With DFT-PBE, we obtain for orthorhombic Co₂Ge (#62) ((010) in-plane biaxial strain of +2%) a computed band-gap energy of 0.00 eV. In the lab, unstrained Co2Ge (hexagonal, P63/mmc) shows a band gap of 0 eV (metallic, no gap).
Calculations on monoclinic IrPtGeSi (#11) (uniaxially strained by -3% along [010]) with DFT-PBEsol yield a computed band-gap energy of 0.00 eV.
With GLLB-SC, we obtain for rhombohedral Bi₂Te₂Se (#160) a computed band-gap energy of 0.85 eV. Experiment gives Bi2Te2Se (kawazulite, rhombohedral tetradymite-type, R-3m) a band gap of 0.28 eV (295 K, infrared transmission).
Calculations on ZrSnO4 (Cmmm) with DFT-HSE06 yield a computed band-gap energy of 3.87 eV.
With DFT-PBEsol, we obtain for tetragonal BaPdNiAs₂ (#119) (+1% biaxial strain parallel to (110), zero out-of-plane strain) a computed band-gap energy of 0.00 eV.
Calculations on tetragonal Sc₂GaN₃ (#139) with DFT-PBE yield a computed band-gap energy of 0.46 eV.
With DFT-PBEsol, we obtain for monoclinic AgHgSbS₃ (#9) a computed band-gap energy of 0.79 eV.
With GLLB-SC, we obtain for Ge5Si11 (Pm) (+1% biaxial strain in the (001) plane, other dimensions held) a computed band-gap energy of 0.89 eV.